First-principles data

With r²SCAN+rVV10, we obtain for Sr2Mn2O5 (Pbam) an atomic volume of 12 A^3/atom. Experimentally, Sr2Mn2O5 (Pbam) has a volume of 12.58 Å³/atom (diffraction). With r2SCAN meta-GGA, we obtain for Al2 Y1 (I41/amd) an atomic volume of 23 A^3/atom. Calculations on Pt1 U1 (Cmcm) with r2SCAN meta-GGA yield an atomic volume of 23 A^3/atom. Experiment gives Pt1 U1 (Cmcm) a volume of 21.93 Å³/atom (diffraction). Calculations on Bi3 S6 Sb1 (P21/m) with r²SCAN+rVV10 yield an atomic volume of 25 A^3/atom. With HSE06 hybrid DFT, we obtain for Gd2Zr2O7 (Fd-3m) an atomic volume of 13 A^3/atom. With r²SCAN+rVV10, we obtain for CaFe2O4-type BaLa2O4 an atomic volume of 18 A^3/atom. Calculations on YCuTe2 (P3m1) with r²SCAN+rVV10 yield an atomic volume of 28 A^3/atom. With r²SCAN+rVV10, we obtain for Sc2 Se4 Sn1 (Fd-3m) an atomic volume of 27 A^3/atom. Calculations on Ag1 Al1 Hg2 Te4 (I-42m) with r²SCAN+rVV10 yield an atomic volume of 32 A^3/atom. Calculations on Hf1 Os1 Sb1 (F-43m) with r2SCAN meta-GGA yield an atomic volume of 21 A^3/atom. With r2SCAN meta-GGA, we obtain for C3 Hf4 (R-3m) an atomic volume of 14 A^3/atom. Calculations on Ag1 Ca2 Sr1 (Cmcm) with r2SCAN meta-GGA yield an atomic volume of 37 A^3/atom. Calculations on Cu1 La4 O7 (C2/m) with r²SCAN+rVV10 yield an atomic volume of 15 A^3/atom. Calculations on Ag1 Sn3 Te4 (P2/c) with r²SCAN+rVV10 yield an atomic volume of 29 A^3/atom. Calculations on HfTi2N4 (Cmcm) with r²SCANh yield an atomic volume of 10 A^3/atom. Calculations on Y7Al24MoO48 (C2) with r2SCAN meta-GGA yield an atomic volume of 11 A^3/atom. Calculations on Ag1 Pt4 (R-3m) with r2SCAN meta-GGA yield an atomic volume of 16 A^3/atom. Calculations on Fe6 Ga1 (C2/m) with r2SCAN meta-GGA yield an atomic volume of 12 A^3/atom. Calculations on As1 Bi1 O4 (I41/a) with HSE06 hybrid DFT yield an atomic volume of 13 A^3/atom. Experiment gives it a volume of 12.58 Å³/atom (diffraction). With vdW-DF3-opt2, we obtain for Ta1 Te5 (Cmcm) an atomic volume of 30 A^3/atom. Calculations on Mg15 Nb32 O96 Sn1 (C2) with r2SCAN meta-GGA yield an atomic volume of 11 A^3/atom. Calculations on Bi1 Sc1 Se3 (P21/m) with r2SCAN meta-GGA yield an atomic volume of 28 A^3/atom. With r2SCAN meta-GGA, we obtain for Nb6AuIn (Pm-3) an atomic volume of 18 A^3/atom. Calculations on Cu2 Hf1 P2 (P-3m1) with r2SCAN meta-GGA yield an atomic volume of 15 A^3/atom. With r²SCAN+rVV10, we obtain for La1 O9 Sb3 (Cmcm) an atomic volume of 13 A^3/atom. As measured, La1 O9 Sb3 (P21/m) has a volume of 13.25 Å³/atom (293 K, diffraction). With r2SCAN meta-GGA, we obtain for Ho4 Sb3 (I-43d) an atomic volume of 27 A^3/atom. Experiment gives it a volume of 26.67 Å³/atom (diffraction). With r2SCAN meta-GGA, we obtain for C1 Ge1 V3 (Cmcm) an atomic volume of 12 A^3/atom. With PBE0, we obtain for Al8 Ca3 O16 Rh1 (Cm) an atomic volume of 10 A^3/atom. Calculations on Y8MnSc7O24 (P-1) with r²SCAN0 yield an atomic volume of 12 A^3/atom. Calculations on Ca1 O3 Sb1 (P21/c) with HSE06 hybrid DFT yield an atomic volume of 13 A^3/atom. Calculations on sulvanite-type Cu3NbS4 with B3LYP yield an atomic volume of 23 A^3/atom. Experiment gives it a volume of 20.80 Å³/atom (294 K, diffraction). Calculations on SrCu4Ga2 (I4/mmm) with r2SCAN meta-GGA yield an atomic volume of 16 A^3/atom.